Calculated properties

According to HSEsol, ZnSnO3 (space group P2/c, monoclinic) (-2% biaxial strain in the (001) plane) has a calculated direct band gap of 0.907 eV. In the lab, unstrained ZnSnO3 (R-3) shows an optical gap of 3.7 eV (at an unstated temperature, by optical absorption).
According to HSE06@PBE, InGa3S4 (space group P3m1) (+2% biaxial strain in the (0001) plane) has a calculated direct band gap of 1.744 eV.
According to HSE06, MgGeTi2O6 (space group R3, rhombohedral) has a calculated direct band gap of 3.034 eV.
According to HSE06@PBE, SrZrO3 (space group P4/mbm, tetragonal) has a calculated direct band gap of 5.380 eV.